{"formula": "Ba2GdPaO6", "sg": "P21/c", "xc": "r2SCAN meta-GGA", "crystal density [g/cm^3]": 7.41, "energy relative to the most stable decomposition products [meV atom⁻¹]": -54, "cohesive energy [eV/atom]": 6.75}
{"formula": "V2AlC MAX phase", "experiment": "formation enthalpy = -188.3 kJ/mol (298 K, from measured equilibrium temperature)", "xc": "r2SCAN+rVV10", "formation energy [eV/atom]": -0.60}
{"formula": "Si with 10% Ge, doped with 10^20.35 cm⁻³ Ga and 10^20 cm⁻³ Sn, grown at 900 °C with 10^0 bar of hydrogen", "xc": "VASP (PBEsol with hybrid band edges)", "log₁₀ of the valence-band hole concentration in cm⁻³": 20.34, "acceptor binding energy [eV]": 0.0396, "supersaturation of the dopant [eV]": 0.356}
{"formula": "B2 Ce1 Os2 Rh1", "sg": "#65", "xc": "r2SCAN meta-GGA", "total magnetic moment per atom [Bohr magnetons per atom]": 0.08}
{"formula": "Np1 O2", "sg": "#225", "xc": "HSE06 hybrid DFT", "maximum magnetic moment on an individual atom [μB]": 2.69, "magnetisation μ0M [T]": 0.88, "energy advantage of parallel spin alignment over the best alternative arrangement [meV per magnetic atom]": 3}
{"formula": "Al2 Sr1", "sg": "#129", "xc": "r2SCAN meta-GGA", "cell volume per atom [Å3/atom]": 26.3}
{"formula": "Bi2 Mg1 O6 Ti1", "sg": "#107", "xc": "r2SCAN+rVV10", "formation energy [eV/atom]": -2.28}
{"formula": "Ag1 Pa1 Te3", "sg": "#63", "xc": "r2SCAN+rVV10", "cell volume per atom [Å3/atom]": 29.1}
{"formula": "Ni9 S10", "sg": "#164", "xc": "DFT (PBE)", "crystal density [g/cm^3]": 4.44, "energy relative to the most stable decomposition products [meV atom⁻¹]": 51, "cohesive energy [eV/atom]": 4.19, "electronic DOS g(EF) [per eV per atom]": 0.91}
{"formula": "H4 N2 Zn1", "sg": "#122", "experiment": "H4 N2 Zn1 (amorphous): density = 2.13 g/cm³ (298 K)", "xc": "r2SCAN meta-GGA", "crystal density [g/cm^3]": 2.41, "cohesive energy [eV/atom]": 3.26}
{"formula": "AuO2", "sg": "P42/mnm", "case": "(210) surface", "xc": "r2SCAN meta-GGA", "specific surface energy [J/m2]": 0.97}
{"formula": "CuI, doped with 10^16.5 cm⁻³ Li, grown at 200 °C with anion share 0.7", "xc": "HSE (33% exact exchange) with PBEsol spin-orbit shift", "acceptor binding energy [eV]": 0.150}
{"formula": "sample of ZnTe grown at 1000 °C (anion share 0.3) with 10^19.87 P and 10^19.5 S dopant atoms per cubic centimeter", "xc": "Our DFT code (r2SCAN)", "log₁₀ of the valence-band hole concentration in cm⁻³": 19.87, "base-10 logarithm of the compensating charge per cubic centimeter": 15, "log10 concentration at the solubility limit (at./cm³)": 20.36, "supersaturation of the dopant [eV]": -0.283}
{"formula": "NbTcO6", "sg": "R3", "xc": "r2SCAN+rVV10", "crystal density [g/cm^3]": 4.65, "energy relative to the most stable decomposition products [meV atom⁻¹]": 89, "cohesive energy [eV/atom]": 5.79}
{"formula": "Ca2 Ni8 Sr1 Y1", "sg": "#160", "case": "interstitial H atom (H_i)", "xc": "r2SCAN meta-GGA", "H–host binding energy for a single guest atom [eV]": 0.56, "partial atomic volume of a single added H atom [Å^3]": 5.1}
{"formula": "BaCu2O2", "sg": "I41/amd", "xc": "r2SCAN meta-GGA", "relative area of the most exposed facet family in the Wulff construction [%]": 38, "ECS flatness": 1}
{"formula": "NaVN2", "sg": "I-42d", "xc": "r2SCAN meta-GGA", "crystal density [g/cm^3]": 3.15, "energy relative to the most stable decomposition products [meV atom⁻¹]": -52, "cohesive energy [eV/atom]": 4.74}
{"formula": "Cu1 F4 K2 Li1", "sg": "#123", "xc": "r2SCAN meta-GGA", "formation energy [eV/atom]": -2.53}
{"formula": "BaSb2F12", "sg": "P-1", "xc": "r2SCAN+rVV10", "self-trapped hole level depth [eV]": 4.25, "EST(h⁺) [eV]": 1.55}
{"formula": "Be2 Cu1 Ga1 Se4", "sg": "#121", "xc": "HSE06+D3", "cell volume per atom [Å3/atom]": 18.7}
{"formula": "Sr2Pd2Cd", "sg": "Immm", "case": "(001) surface", "xc": "r2SCAN meta-GGA", "work function φ [eV]": 2.20}
{"formula": "Ca1 Ge2 La2 Pt1", "sg": "#62", "case": "non-spin-polarized", "xc": "r2SCAN meta-GGA", "theoretical energy gap [eV]": 0.00}
{"formula": "Ac1 I2", "sg": "#164", "xc": "r2SCAN+rVV10", "formation energy [eV/atom]": -1.53}
{"formula": "ordered Na0.5Li0.5HfGe", "sg": "#115", "xc": "DFT (PBE)", "crystal density [g/cm^3]": 7.75, "energy relative to the most stable decomposition products [meV atom⁻¹]": 156, "cohesive energy [eV/atom]": 4.18, "electronic DOS g(EF) [per eV per atom]": 0.41}
{"formula": "B4 Ir3 Ti1", "sg": "#176", "case": "interstitial H atom (H_i)", "xc": "r2SCAN meta-GGA", "H–host binding energy for a single guest atom [eV]": -1.64, "partial atomic volume of a single added H atom [Å^3]": 2.6, "Δμ_tot of the cell upon incorporation of a single H atom [μB]": 0.00}
{"formula": "Cu2 Rh2 Y3 Zn4", "sg": "#71", "case": "(001) surface", "xc": "r2SCAN meta-GGA", "r2SCAN E_ads(CH4, molecular) [eV]": -0.10}
{"formula": "CaCuOCl", "sg": "Cmcm", "xc": "HSE06 hybrid DFT", "theoretical min. direct gap [eV]": 3.67}
{"formula": "Au2 Hg2 Pb1", "sg": "#139", "case": "(112) surface", "xc": "r2SCAN meta-GGA", "remark": "perhaps lowered by a distortion", "specific surface energy [J/m2]": 0.40}
{"formula": "SnS, doped with 10^18.4 cm⁻³ Na, grown at 375 °C with anion share 1", "xc": "HSE (33% exact exchange) defect energies in mass action", "log₁₀ of the valence-band hole concentration in cm⁻³": 18.66, "base-10 logarithm of the compensating charge per cubic centimeter": 12.18, "log10 concentration at the solubility limit (at./cm³)": 19.35, "supersaturation of the dopant [eV]": -0.218}
{"formula": "GaAl2RhO6", "sg": "R-3", "xc": "r2SCAN meta-GGA", "remark": "without LO-TO splitting", "ω_max(Γ) [1/cm]": 751}
{"formula": "Al26Ga22N48:Sn at a strain of +1%", "xc": "HSE (32% exact exchange) with Kumagai-Oba charge correction", "energy depth of the (+/−) defect level [eV]": 0.235, "effective Hubbard U of the defect [eV]": -0.211}
{"formula": "Zn2HfTiN4", "sg": "Pmn21", "xc": "HSE06+D3", "energy relative to the most stable decomposition products [meV atom⁻¹]": 30}